Simulation summary

At the r2SCAN+D3(BJ) level, ferroelectric sodium nitrite shows a calculated minimum direct band gap of 3.003 eV. When it is measured, the optical gap is 3.22 eV (77 K, optical absorption onset).